Calculated properties

Within DFT-PBE, CeOCl (space group P4/nmm) is found to have a lattice constant a of 4.076 Å, a lattice constant c of 6.914 Å, a density of 5.538 g/cm³ and a mean distance to the nearest neighbour of 2.632 Å. When CeOCl (P4/nmm) is measured, a = 4.08, c = 6.831 Å (PbFCl type) and the density is 5.5 g/cm³ (tetragonal).
Within DFT-r2SCAN, RbKCa2F6 (space group Fm-3m) is found to have a lattice constant a of 8.887 Å, a density of 3.016 g/cm³ and a mean distance to the nearest neighbour of 2.406 Å.
Ta4VN5 (space group P-6m2) (-0.8% biaxial strain in the (0001) plane) was studied in DFT-r2SCAN, where its lattice constant a equals 2.888 Å, its lattice constant c equals 14.23 Å, its density equals 13.65 g/cm³, its mean distance to the nearest neighbour equals 2.182 Å, its shortest distance from Ta to its first shell of neighbours equals 2.205 Å and its longest distance from Ta to its first shell of neighbours equals 2.216 Å.
Within DFT-r2SCAN, Al4NPSb2 (space group R3m) (under an applied pressure of 1 GPa) is found to have a lattice constant a of 3.917 Å, a lattice constant c of 39.16 Å, a density of 3.795 g/cm³ and a mean distance to the nearest neighbour of 2.293 Å.
ordered Mg0.5Zn0.5Se (space group R3m) (under an applied pressure of 3 GPa) was studied in DFT-PBEsol, where its lattice constant a equals 4.016 Å, its lattice constant c equals 19.83 Å, its density equals 4.454 g/cm³, its mean distance to the nearest neighbour equals 2.436 Å, its shortest distance from Se to its first shell of neighbours equals 2.407 Å and its longest distance from Se to its first shell of neighbours equals 2.530 Å.
Within DFT-PBEsol, NaLiTa2O6 (space group R3) is found to have a lattice constant a of 5.345 Å, a lattice constant c of 13.74 Å, a density of 7.150 g/cm³, a mean distance to the nearest neighbour of 1.992 Å, a shortest distance from O to its first shell of neighbours of 1.925 Å and a longest distance from O to its first shell of neighbours of 2.286 Å.
MoReSe4 (space group P-6m2) was studied in r2SCAN+D3(BJ), where its lattice constant a equals 3.337 Å, its lattice constant c equals 12.75 Å, its density equals 8.076 g/cm³, its mean distance to the nearest neighbour equals 2.519 Å, its shortest distance from Mo to its first shell of neighbours equals 2.535 Å and its longest distance from Mo to its first shell of neighbours equals 2.535 Å.
KAg2AsO4 (space group I-42m) (+3% uniaxial deformation along [110]) was studied in DFT-PBE, where its lattice constant a equals 6.042 Å, its lattice constant c equals 7.111 Å, its density equals 5.042 g/cm³, its mean distance to the nearest neighbour equals 2.037 Å, its shortest distance from O to its first shell of neighbours equals 1.735 Å and its longest distance from O to its first shell of neighbours equals 1.743 Å. Experimentally, unstrained KAg2AsO4 (I-42m) has a = 5.903, c = 7.082 Å (293 K, diffraction).
Within DFT (LDA), Zn4WO7 (space group F-43m) is found to have a lattice constant a of 8.402 Å, a density of 6.242 g/cm³, a mean distance to the nearest neighbour of 1.894 Å, a shortest distance from O to its first shell of neighbours of 1.860 Å and a longest distance from O to its first shell of neighbours of 1.920 Å.
PbCdSeTe (space group R3m) (-1.5% uniaxial deformation along [11-20]) was studied in DFT-r2SCAN, where its lattice constant a equals 4.328 Å, its lattice constant c equals 21.32 Å, its density equals 7.655 g/cm³, its mean distance to the nearest neighbour equals 2.969 Å, its shortest distance from Pb to its first shell of neighbours equals 3.099 Å and its longest distance from Pb to its first shell of neighbours equals 3.208 Å.
Within DFT-PBEsol, Ag5InSnSb (space group Pmm2) ((001) plane strained biaxially by -3%) is found to have a lattice constant a of 4.694 Å, a lattice constant b of 5.996 Å, a lattice constant c of 5.514 Å, a density of 9.572 g/cm³, a mean distance to the nearest neighbour of 2.911 Å and a shortest distance from Sn to its first shell of neighbours of 2.930 Å.
Ta3WN4 (space group Imm2) was studied in DFT-r2SCAN, where its lattice constant a equals 2.930 Å, its lattice constant b equals 11.51 Å, its lattice constant c equals 5.058 Å, its density equals 15.24 g/cm³, its mean distance to the nearest neighbour equals 2.212 Å and its shortest distance from Ta to its first shell of neighbours equals 2.206 Å.
Within DFT-PBE, Y2Cr12Sb7 (space group P3) is found to have a lattice constant a of 10.58 Å and a lattice constant c of 4.134 Å.
TaNb2VO10 (space group P4mm) was studied in DFT-PBEsol, where its lattice constant a equals 5.155 Å, its lattice constant c equals 9.400 Å, its density equals 3.840 g/cm³ and its mean distance to the nearest neighbour equals 1.851 Å.
Ba3SrNb2O9 (space group P-3m1) was studied in DFT-PBEsol, where its lattice constant a equals 5.915 Å, its lattice constant c equals 7.660 Å, its density equals 5.934 g/cm³, its mean distance to the nearest neighbour equals 2.163 Å, its shortest distance from Sr to its first shell of neighbours equals 2.382 Å and its longest distance from Sr to its first shell of neighbours equals 2.382 Å.
Ru3Pd2Ge2Si3 (space group Cmmm) was studied in DFT-r2SCAN, where its lattice constant a equals 4.238 Å, its lattice constant b equals 21.42 Å, its lattice constant c equals 2.976 Å, its density equals 9.168 g/cm³, its mean distance to the nearest neighbour equals 2.570 Å and its shortest distance from Si to its first shell of neighbours equals 2.565 Å.
Within DFT-PBEsol, EuNb2O6 (space group P4/mmm) (-1% uniaxial strain along [001]) is found to have a lattice constant a of 3.928 Å, a lattice constant c of 7.845 Å, a density of 5.950 g/cm³, a mean distance to the nearest neighbour of 2.032 Å, a shortest distance from Nb to its first shell of neighbours of 1.899 Å and a longest distance from Nb to its first shell of neighbours of 2.024 Å.
Fe2ScIn3S8 (space group R-3m) ((0001) plane strained biaxially by +1.5%) was studied in DFT-PBE, where its lattice constant a equals 7.664 Å, its lattice constant c equals 18.02 Å, its density equals 4.116 g/cm³, its mean distance to the nearest neighbour equals 2.430 Å, its shortest distance from S to its first shell of neighbours equals 2.325 Å and its longest distance from S to its first shell of neighbours equals 2.678 Å.
Within DFT-PBE, SiPb (space group I-4m2) is found to have a lattice constant a of 5.601 Å, a lattice constant c of 3.149 Å, a density of 7.910 g/cm³, a mean distance to the nearest neighbour of 2.909 Å and a shortest distance from Pb to another atom of 2.909 Å.
Within DFT-PBEsol, ordered Sn0.125Si0.375Ge0.5 (space group P-43m) is found to have a lattice constant a of 5.689 Å, a density of 4.449 g/cm³ and a mean distance to the nearest neighbour of 2.447 Å.
Within DFT-PBEsol, Sn3Si7 (space group R3m) is found to have a lattice constant a of 4.077 Å, a lattice constant c of 50.03 Å, a density of 3.824 g/cm³, a mean distance to the nearest neighbour of 2.414 Å, a shortest distance from Si to its first shell of neighbours of 2.330 Å and a longest distance from Si to its first shell of neighbours of 2.597 Å.
W2Ni3Si (space group P63/mmc) (-1% uniaxial deformation along [0001]) was studied in DFT-PBE, where its lattice constant a equals 4.764 Å, its lattice constant c equals 7.470 Å, its density equals 12.94 g/cm³, its mean distance to the nearest neighbour equals 2.458 Å, its shortest distance from Si to its first shell of neighbours equals 2.332 Å and its longest distance from Si to its first shell of neighbours equals 2.332 Å.
cubic lanthanum titanium trioxide was studied in DFT-PBE, where its lattice constant a equals 3.955 Å, its density equals 6.301 g/cm³ and its mean distance to the nearest neighbour equals 2.141 Å. Experimentally, it has a = 3.92 Å (diffraction).
Within DFT-PBE, TaNbC (space group P3m1) (P3m1 ordered phase, 40% dissimilar pairs) is found to have a lattice constant a of 3.127 Å, a lattice constant c of 24.88 Å, a density of 11.27 g/cm³ and a mean distance to the nearest neighbour of 2.195 Å.